Calculated properties

PBE predicts that a (10-10)-oriented NiAs-type chromium monoantimonide surface (slab thickness = 6.8 Å) has a net spin moment of 1.5 μB/atom.
r2SCAN predicts that a (100)-oriented D023 zirconium trialuminide surface (slab thickness = 6.0 Å) has an electronic DOS in a window of about ±0.2 eV centered on the Fermi energy of 0.627 states/eV per atom.
PBEsol predicts that the (110) surface of B2 TiRu (Pm-3m) (10.8 Å film) has an electronic DOS in a window of about ±0.2 eV centered on the Fermi energy of 0.678 states/eV per atom.
PBEsol predicts that N substituting for O in rutile TiO2 (P42/mnm) (1 in 16) (remark: doubtful) has a net spin magnetisation per cell of 1 μ_B and a maximum local spin moment of 0.515 μ_B.
r2SCAN predicts that an Y-on-Zr substitution in t-zirconium oxide (1 out of 8) has a substitution energy E_sub of 2.5 eV.
PBE gives the (010) surface of Sc5InN6 (Cmmm) (6.8 Å film) a conduction band minimum below the vacuum level of 3.0 eV.
HSE06@PBE gives a (11-20)-oriented LuYO3 surface (P3m1) (slab thickness = 7.2 Å) a conduction band minimum below the vacuum level of 1.5 eV.
PBEsol gives GaAl3N2As2 (R3m) an a-axis length of 3.497 Å and a c lattice constant of 36.09 Å.
HSE06@PBE gives zinc-blende gallium(III) arsenide (F-43m) a calculated widest gap in the density of states around EF of 1.107 eV and a calculated E_LUMO − E_HOMO of 1.107 eV. As measured, it has a band gap of 1.43 eV (zincblende).
PBE predicts that Be2Zn3Se2Te3 (Cm) has a volume of 24 Å³ per atom.
PET-OMAD-S (machine-learned potential) gives a (11-20)-oriented TiNbCN surface (P3m1) (slab thickness = 7.4 Å) a surface formation energy of 2.5 J/m^2.
r2SCAN predicts that a neutral Cu vacancy in chalcopyrite copper gallium disulfide (I-42d) (32-atom host supercell, chemical potentials taken from the elemental phases) has a formation energy E_f of 0.9 eV.
PBE gives HfNi2Si2 (I4/mmm) an electronic DOS in a window of about ±0.2 eV centered on the Fermi energy of 0.517 states/eV per atom.
PET-MAD-S 1.6 (machine-learned potential) predicts that the (110) surface of PdAsSe (P213) (8.6 Å film) has a surface formation energy of 0.8 J/m^2.
HSE06@PBE predicts that MgSn5O6 (Pmm2) has a calculated band gap of 0.6 eV.
PBE gives a neutral As-on-Ta antisite (next to 2 As and 4 P) in Ta2AsP (Imm2) (36-atom cell, from the pure elements) a formation energy E_f of 3.7 eV.
PBE predicts that a (11-20)-oriented In2AlAs3 surface (P3m1) (slab thickness = 4.3 Å) has an average distance from each atom to its closest neighbor of 2.528 Å, a distance between the top and bottom atomic planes of the slab of 2.853 Å and a minimum interatomic distance of 2.423 Å.
vdW-DF-cx gives the (10-10) surface of Be2Cr (P63/mmc) (7.3 Å film) (remark: doubtful) an E_vac − EF of 4.6 eV.
EAM (force field) gives a (110)-oriented gamma-titanium monoaluminide surface (P4/mmm) (slab thickness = 16.0 Å) a surface formation energy of 1.2 J/m^2.
PBE predicts that a neutral O vacancy (next to 1 Ga and 2 Si) in Ga2Al2SiO8 (C2/m) (26-atom cell, from the pure elements) (remark: doubtful: it includes the strain energy of another functional's geometry) has a formation energy E_f of 4.4 eV.
HSE06 gives an As-on-Te substitution (site 5 of 6) in ordered Mg0.5Zn0.5Te (P3m1) (doped with 5.56% arsenic) (remark: doubtful) a net spin magnetisation per cell of 0.000 μ_B and a maximum local spin moment of 0.000 μ_B.
PBE predicts that a (110)-oriented MnFeNi2 surface (P4/mmm) (slab thickness = 7.4 Å) has an E_vac − EF of 4.4 eV.
PBEsol predicts that a (110)-oriented B2 W0.5Mo0.5 surface (slab thickness = 17.8 Å) has a surface formation energy of 3.4 J/m^2.
HSEsol gives the (010) surface of Sb2SSeTe (P21/m) (6.1 Å film) (remark: doubtful: the cell's symmetry or starting geometry may have kept it from a lower structure) a conduction band minimum below the vacuum level of 4.7 eV.
PET-OMat-S+D3(BJ) (machine-learned potential) predicts that a Pb-on-In substitution in ordered In0.5Ga0.5S (P63mc) (1 out of 8) has a substitution energy E_sub of 1.2 eV.
rev-vdW-DF2 predicts that a neutral H interstitial in C (C2/m) (36-atom cell, from the pure elements) has a formation energy E_f of 2.9 eV.
PBE predicts that LiNCO (Cm) has a mean clamped-ion dielectric constant of 2.485 and a long-wavelength refractive index n∞ averaged over polarisation directions of 1.576.
optB86b-vdW predicts that a B substitutional (site 2 of 2) in 4H-germanium (P63/mmc) (1 out of 32) (remark: doubtful: it includes the strain energy of another functional's geometry) has a substitution energy E_sub of 1.0 eV.
LDA predicts that a neutral Hf vacancy (next to 6 Se) in HfSeTe (P3m1) (36-atom cell, from the pure elements) (remark: doubtful: it includes the strain energy of another functional's geometry) has a formation energy E_f of 6.6 eV.
PBEsol predicts that a film, in (111) orientation, of Ag3Au (approx. thickness 9 Å, Sn instead of the outermost Au) has an average distance from each atom to its closest neighbor of 2.860 Å, a thickness between the outermost atoms of 7.517 Å and a nearest-neighbor distance between a substituted site and the rest of the film of 2.878 Å.
r2SCAN+D3(BJ)-ATM gives a N-on-O substitution in ThHf2O6 (P-31m) (doped with 16.7% nitrogen) a calculated widest gap in the density of states around EF of 2.844 eV and a calculated E_LUMO − E_HOMO of 1.465 eV.
HSE06@PBE predicts that a (11-20)-oriented CuPt-ordered GaP0.5As0.5 surface (R3m) (slab thickness = 8.0 Å) has a calculated band gap of 1.8 eV. Measurements on bulk GaP0.5As0.5 (alloy, F-43m) find a band gap of 2.0 eV (300 K).